* KAgBi2O4(20-1) (space group C2/m, monoclinic): r2SCAN+rVV10 depth of the conduction band minimum below the vacuum level in semilocal DFT 1.15 eV, ionization energy (IE) calculated with a semilocal XC functional 3.33 eV
* Y3ScO6 (space group R-3), (21-34) surface: DFT-r2SCAN (remark: about 0.3 eV less on a face of like energy) depth of the conduction band minimum below the vacuum level in semilocal DFT 0.33 eV, ionization energy (IE) calculated with a semilocal XC functional 5.53 eV
* Tl5Hg2I4Br5(001) (space group I4/mcm, tetragonal): r2SCAN+rVV10 depth of the conduction band minimum below the vacuum level in semilocal DFT 3.42 eV, ionization energy (IE) calculated with a semilocal XC functional 5.74 eV
* Cs2Zr(BO3)2(0001) (space group R-3m, rhombohedral): r2SCAN+rVV10 depth of the conduction band minimum below the vacuum level in semilocal DFT -0.79 eV, ionization energy (IE) calculated with a semilocal XC functional 3.20 eV
* manganese aluminate spinel(100): r2SCAN+U+rVV10 depth of the conduction band minimum below the vacuum level in semilocal DFT 1.46 eV, ionization energy (IE) calculated with a semilocal XC functional 5.11 eV
* rhombohedral aluminum carbide(0001): DFT-r2SCAN depth of the conduction band minimum below the vacuum level in semilocal DFT 2.43 eV, ionization energy (IE) calculated with a semilocal XC functional 4.13 eV
* 1T-zirconium diselenide(0001) (space group P-3m1, trigonal): r2SCAN+rVV10 depth of the conduction band minimum below the vacuum level in semilocal DFT 5.29 eV, ionization energy (IE) calculated with a semilocal XC functional 5.88 eV [experimental value: ZrSe2 (P-3m1): electron affinity = 5.02 eV ((001) face, photoemission threshold minus known band gap), ionisation energy = 6.12 eV (single crystal, (001) face, photoemission)]
* KHoO2(10-14) (space group R-3m, rhombohedral): r2SCAN+rVV10 (remark: 4f levels left out) depth of the conduction band minimum below the vacuum level in semilocal DFT -0.07 eV, ionization energy (IE) calculated with a semilocal XC functional 4.42 eV
* orthorhombic SrPbO3 (space group Pnma), (100) surface: r2SCAN+rVV10 (remark: about 1.3 eV less on a face of like energy) depth of the conduction band minimum below the vacuum level in semilocal DFT 5.70 eV, ionization energy (IE) calculated with a semilocal XC functional 6.73 eV
* SnGe4O9(100) (space group C2, monoclinic): r2SCAN+rVV10 depth of the conduction band minimum below the vacuum level in semilocal DFT 3.82 eV, ionization energy (IE) calculated with a semilocal XC functional 7.64 eV
* Ca4Al2Si2O11(20-1) (space group C2, monoclinic): r2SCAN+rVV10 depth of the conduction band minimum below the vacuum level in semilocal DFT 0.08 eV, ionization energy (IE) calculated with a semilocal XC functional 5.63 eV
* ordered CdTe0.25S0.75(110) (space group P-43m, cubic): r2SCAN+rVV10 depth of the conduction band minimum below the vacuum level in semilocal DFT 4.89 eV, ionization energy (IE) calculated with a semilocal XC functional 5.99 eV
* BiSb3S6(10-1) (space group P2_1/m, monoclinic): r2SCAN+rVV10 depth of the conduction band minimum below the vacuum level in semilocal DFT 4.06 eV, ionization energy (IE) calculated with a semilocal XC functional 4.94 eV
* YCrO3 (space group Pnma), (121) surface: DFT-r2SCAN (remark: about 0.3 eV less on a face of like energy) depth of the conduction band minimum below the vacuum level in semilocal DFT 2.92 eV, ionization energy (IE) calculated with a semilocal XC functional 5.45 eV
* zinc germanate (Zn2GeO4) (space group R-3, rhombohedral), (11-20) face: DFT-r2SCAN (remark: about 0.8 eV less on a face of like energy) depth of the conduction band minimum below the vacuum level in semilocal DFT 5.43 eV, ionization energy (IE) calculated with a semilocal XC functional 8.15 eV
* perovskite HoVO3(121): r2SCAN+rVV10 (remark: 4f levels left out) depth of the conduction band minimum below the vacuum level in semilocal DFT 3.71 eV, ionization energy (IE) calculated with a semilocal XC functional 3.95 eV
* HgBeTe2(110) (space group I-42d, tetragonal): r2SCAN+rVV10 depth of the conduction band minimum below the vacuum level in semilocal DFT 3.79 eV, ionization energy (IE) calculated with a semilocal XC functional 5.25 eV
* K3V3O8 (space group P-3m1), (0001) surface: r2SCAN+rVV10 (remark: the crystal distorts in a learned potential) depth of the conduction band minimum below the vacuum level in semilocal DFT 3.40 eV, ionization energy (IE) calculated with a semilocal XC functional 4.15 eV
* Ca2PO3N(010) (space group Pnma, orthorhombic): DFT-r2SCAN (remark: about 1.6 eV less on a face of like energy) depth of the conduction band minimum below the vacuum level in semilocal DFT 0.86 eV, ionization energy (IE) calculated with a semilocal XC functional 5.43 eV
* MgGa2SiN4 (space group I-42m), (110) surface: r2SCAN+rVV10 (remark: from the mean of two faces 0.9 eV apart) depth of the conduction band minimum below the vacuum level in semilocal DFT 2.64 eV, ionization energy (IE) calculated with a semilocal XC functional 6.13 eV
* InCrTeO6(0001) (space group P-31c, trigonal): r2SCAN+U+rVV10 (remark: about 0.8 eV less on a face of like energy) depth of the conduction band minimum below the vacuum level in semilocal DFT 5.86 eV, ionization energy (IE) calculated with a semilocal XC functional 7.65 eV
* ZnSiF6 (space group R-3), (01-12) surface: r2SCAN+rVV10 depth of the conduction band minimum below the vacuum level in semilocal DFT 3.68 eV, ionization energy (IE) calculated with a semilocal XC functional 10.51 eV
* Pb2CdTeO6(100) (space group C2/c, monoclinic): DFT-r2SCAN (remark: about 0.5 eV more on a face of like energy) depth of the conduction band minimum below the vacuum level in semilocal DFT 3.17 eV, ionization energy (IE) calculated with a semilocal XC functional 5.72 eV
* wolframite-type scandium tantalate(010): r2SCAN+rVV10 depth of the conduction band minimum below the vacuum level in semilocal DFT 2.77 eV, ionization energy (IE) calculated with a semilocal XC functional 7.44 eV